DFT results

1. Zr2WGe2(100) slab (space group P4/mbm, no. 127), d_slab = 13.6 Å: WC density of states within about 0.2 eV of the Fermi level 0.659 states/eV per atom
2. Zr5CdPb3 (space group P63/mcm), neutral Cd vacancy, 36-atom cell, from the pure elements: OFR2 (remark: doubtful: it includes the strain energy of another functional's geometry) formation energy 0.93 eV
3. MgZn2Te3 (space group Cmc21), neutral Mg vacancy, 24-atom cell, from the pure elements: r2SCAN+rVV10 (remark: doubtful: it includes the strain energy of another functional's geometry) formation energy 3.88 eV
4. VRu3Ge2 (space group P4/mmm), (101) surface, 11.3 Å film: PBEsol density of states within about 0.2 eV of the Fermi level 0.628 states/eV per atom, largest spin moment on one atom 0.000 μB
5. U4ReOsAl6 (space group P-3m1, no. 164): LDA (VWN) density of states within about 0.4 eV of the Fermi level 1.764 states/eV per atom, spin polarisation near the Fermi level 32.85 %, largest spin moment on one atom 1.624 μB
6. Ti3NbRu3Co (space group Amm2, no. 38), neutral vacancy on the cobalt sublattice (V_{Co}), simulation box of 32 atoms: PBEsol density of states within about 0.4 eV of the Fermi level 0.664 states/eV per atom, spin polarisation near the Fermi level 12.50 %, net spin moment of the cell 2.359 μB, largest spin moment on one atom 0.857 μB
7. Sc3Se (space group P1, no. 1), neutral carbon interstitial (C_{i}), simulation box of 32 atoms: r2SCAN density of states within about 0.4 eV of the Fermi level 0.969 states/eV per atom
8. Mn3P(100) slab (space group I-4, no. 82), d_slab = 8.8 Å: HSE06 calculated band gap 0.00 eV; vs lab value: bulk Mn3P (I-4): band gap 0 eV (a metal, no gap)
9. CaY3 (space group P-6m2), (11-20) surface, 7.2 Å film: LDA work function 2.06 eV
10. VPd(110) slab (space group Pnma, no. 62), d_slab = 9.8 Å: PBEsol (remark: doubtful) mean distance to the nearest neighbour 2.510 Å, distance between the film's outermost nuclei 8.971 Å, shortest distance between two atoms 2.284 Å
11. Sr2Au2Sb (space group Immm, no. 71): PBEsol formation energy -0.78 eV/atom
12. YScCuS2Te2O14 (space group P1, no. 1): r2SCAN (remark: doubtful) hole mass (harmonic mean over directions) 7.527 m_e
13. ScPtAl (space group Pnma, no. 62): optPBE-vdW density of states within about 0.4 eV of the Fermi level 0.549 states/eV per atom
14. HfSn3O8 (space group P2, no. 3), substitutional fluorine impurity at the oxygen site (F_{O}) (site 4 of 4), 1-in-16 replacement: PBEsol substitution energy 0.53 eV
15. NbCrN (space group P4/nmm, no. 129), substitutional selenium impurity at the nitrogen site (Se_{N}), 1-in-8 replacement: optB88-vdW (remark: doubtful: it includes the strain energy of another functional's geometry) substitution energy 4.80 eV
16. betaII-Li2FeSiO4: optB88-vdW largest spin moment on one atom 3.484 μB
17. CaMgCo3O8 (space group Cm): r2SCAN net magnetic moment 0.23 μB/atom
18. YPd2Au8, thin (100)-oriented layer, ~7 Å thick, indexed on the ordered crystal's axes, outermost Au replaced by Cu: r2SCAN (remark: doubtful) density of states within about 0.2 eV of the Fermi level 0.391 states/eV per atom
19. Pt3Al (space group I4/mcm): HSE12s density of states within about 0.4 eV of the Fermi level 0.392 states/eV per atom
20. Cs2AgCoI4Cl2 (space group C2/m): SevenNet-l3i5+D3(BJ) (machine-learned potential) volume 34.5 Å³/atom
21. RuNiCu2 (space group R3m): r2SCAN mean Fermi velocity 3.566 10⁵ m/s, shear modulus (Hill average) 83.83 GPa, Young's modulus (Hill average) 221.8 GPa, elastic constant C11 357.9 GPa, elastic constant C12 162.1 GPa, elastic constant C13 124.4 GPa
22. SnMoSe3Te (space group P3m1, no. 156), substitutional iodine impurity at the tellurium site (I_{Te}), 1-in-4 replacement: HSE06 density of states within about 0.4 eV of the Fermi level 0.231 states/eV per atom
23. PdAl (space group P213), Na substituting for Pd, 1 in 16: HISS density of states within about 0.4 eV of the Fermi level 0.198 states/eV per atom
24. Ag3CuZn12 (space group P4/mmm), Cd substituting for Zn (site 2 of 5), 8.33% Cd: r2SCAN density of states within about 0.4 eV of the Fermi level 0.254 states/eV per atom